Computed values

| Crystal | Space group | Case | Theory | Remark | Highest phonon wavenumber at q = 0 (without LO–TO splitting) [cm^-1] | expt. |
|---|---|---|---|---|---|---|
| t-Te | - | (0001) in-plane biaxial strain of -1.5% | PBEsol+D3 | without LO-TO splitting | 116 | unstrained Te (P3221): highest zone-centre phonon 141 cm⁻¹ (Raman at room temperature) |
| Zr4CdAlC2 | P-6m2 | - | MACE-MPA-0 (machine-learned potential) | without LO-TO splitting | 467 | - |
| monoclinic ScYO₃ | No. 8 | - | GGA-PBEsol | without LO-TO splitting | 655 | - |
| BiSbSe₂Te | - | two-dimensional crystal, both in-plane lattice constants changed by +3% | MACE-MPA-0 (machine-learned potential) | without LO-TO splitting | 185 | - |
| tetragonal HfZrSi₂O₈ | No. 115 | - | GGA-PBEsol | without LO-TO splitting | 867 | HfZrSi2O8 (alloy, I41/amd): highest zone-centre phonon 1014 cm⁻¹ (Raman spectroscopy) |
| HYO2 | Pmn21 | - | MACE-MPA-0 (machine-learned potential) | without LO-TO splitting | 2959 | - |
| KBBF (KBe₂BO₃F₂) | No. 155 | -2.25% biaxial strain in (0001), no Poisson relaxation | GGA-PBE | without LO-TO splitting | 1333 | - |
| Ga2SeS | - | sheet, +1.5% biaxial strain in its plane | PET-OMAD-S (machine-learned potential) | without LO-TO splitting | 323 | - |
| HfS₂ | - | two-dimensional crystal, both in-plane lattice constants changed by +0.75% | SevenNet-0 (machine-learned potential) | without LO-TO splitting | 317 | - |
| rhombohedral YSc₂GaN₄ | No. 160 | - | PET-OMAD-S (machine-learned potential) | without LO-TO splitting | 644 | - |
| layered hexagonal AlN | No. 194 | -1.2% strain applied along the [0001] axis | GGA-PBE | without LO-TO splitting | 673 | AlN (F-43m): highest zone-centre phonon 646 cm⁻¹ (film, infrared spectroscopic ellipsometry) |
| orthorhombic Ba₃B₂As₄ | No. 19 | - | GGA-PBEsol | without LO-TO splitting | 1017 | - |